- AgSc5Te8 [F-43m, No. 216]: HSE calculated min. direct gap 1.41 eV, calculated band gap with SOC 1.17 eV, calculated SOC-corrected minimum direct gap 1.17 eV
- Fr2CaBr4 [I4/mmm, No. 139]: HSE calculated min. direct gap 5.41 eV, calculated band gap with SOC 5.19 eV, calculated SOC-corrected minimum direct gap 5.19 eV
- MgCdMnTe3 [P3m1]: HSE calculated min. direct gap 2.48 eV, calculated band gap with SOC 2.30 eV
- Sr3Sb2Te2S4 [R-3m, No. 166]: r²SCAN+rVV10 calculated min. direct gap 1.02 eV, calculated band gap with SOC 0.82 eV
- C7H13NO4 [Pc, No. 7]: HSE calculated min. direct gap 6.61 eV, calculated band gap with SOC 6.61 eV
- Na2NpO2F4 [C2/m]: HSE calculated min. direct gap 4.11 eV
- K3Mg2CoF9 [P-3m1, No. 164]: r²SCAN+U calculated min. direct gap 3.97 eV
- LiTaIrAl [F-43m, No. 216]: HSE calculated min. direct gap 2.06 eV, calculated band gap with SOC 0.98 eV, calculated SOC-corrected minimum direct gap 1.94 eV
- Ba3Pa2As2O5 [I4/mmm, No. 139]: HSE calculated min. direct gap 1.54 eV, calculated band gap with SOC 1.24 eV, calculated SOC-corrected minimum direct gap 1.28 eV
- Mg2TeI2 [R-3m]: HSE calculated min. direct gap 3.14 eV, calculated band gap with SOC 2.02 eV, calculated SOC-corrected minimum direct gap 3.02 eV
- Ca3SbP [C2/m, No. 12]: r²SCAN+rVV10 calculated min. direct gap 1.66 eV, calculated band gap with SOC 0.93 eV
- tetragonal CsPb2Cl5 [I4/mcm]: HSE calculated min. direct gap 4.95 eV, calculated band gap with SOC 4.04 eV, calculated SOC-corrected minimum direct gap 4.23 eV; vs measured: optical gap 4.46 eV (powder, diffuse reflectance onset)
- YIn(AsO4)2 [I-4m2, No. 119]: HSE calculated min. direct gap 4.50 eV, calculated band gap with SOC 4.50 eV
- zinc telluride (ZnTe) [P4_2/mnm, No. 136]: HSE calculated min. direct gap 2.41 eV, calculated band gap with SOC 2.10 eV, calculated SOC-corrected minimum direct gap 2.10 eV; vs measured: ZnTe (phase not stated): band gap 2.26 eV (300 K, direct; zincblende and wurtzite not distinguished); ZnTe (zincblende, F-43m): band gap 2.3 eV
- C4H12N2O13Sr2 [P-1, No. 2]: HSE calculated min. direct gap 4.97 eV, calculated band gap with SOC 4.97 eV
- FeScO3 [P63cm]: HSE calculated min. direct gap 3.03 eV
- SrGa2P2 [P2_1/c, No. 14]: HSE calculated min. direct gap 1.93 eV, calculated band gap with SOC 1.70 eV
- K3Ce3PuS8 [R-3m]: HSE calculated min. direct gap 1.23 eV
- BaHoAuTe3 [Cmcm, No. 63]: HSE (remark: 4f levels left out) calculated min. direct gap 1.45 eV, calculated band gap with SOC 0.96 eV, calculated SOC-corrected minimum direct gap 1.28 eV
- RbLaCdO3 [P21/m]: HSE calculated min. direct gap 3.71 eV, calculated band gap with SOC 3.60 eV
- Cu2PuS3 [P2_1/m, No. 11]: HSE calculated min. direct gap 0.39 eV
- GaICl6 [P21]: r²SCAN+rVV10 calculated min. direct gap 2.56 eV, calculated band gap with SOC 2.42 eV
- Cs2Sc2PaSe6 [C2/m, No. 12]: HSE calculated min. direct gap 1.83 eV
- FrK2Ag3P2 [R-3m]: HSE calculated min. direct gap 1.59 eV, calculated band gap with SOC 1.53 eV, calculated SOC-corrected minimum direct gap 1.53 eV
- Cu6GaO8Br [Fm-3m, No. 225]: HSE calculated min. direct gap 0.59 eV
- lithium orthoplumbate (Li4PbO4) [Cmcm, No. 63]: HSE calculated min. direct gap 3.00 eV, calculated band gap with SOC 3.02 eV, calculated SOC-corrected minimum direct gap 3.02 eV
- ZnPtTeO6 [P4_2nm, No. 102]: HSE calculated min. direct gap 2.21 eV, calculated band gap with SOC 2.25 eV, calculated SOC-corrected minimum direct gap 2.29 eV
- Fr5IrO6 [C2/m, No. 12]: HSE calculated min. direct gap 0.90 eV
- KPt(PO4)2 [P-3, No. 147]: HSE calculated min. direct gap 0.32 eV
- CaLa2IrO6 [P2_1/c, No. 14]: HSE calculated min. direct gap 1.56 eV
- 8H-silicon carbide [P6_3mc, No. 186]: GW (G0W0@r²SCAN) calculated min. direct gap 4.21 eV, QP weight at the VBM 0.80, Z_CBM 0.83; vs measured: SiC (cubic, F-43m): smallest direct gap 6.0 eV (300 K)
- K3NaCe2S6 [C2/m]: HSE calculated min. direct gap 2.56 eV, calculated band gap with SOC 2.42 eV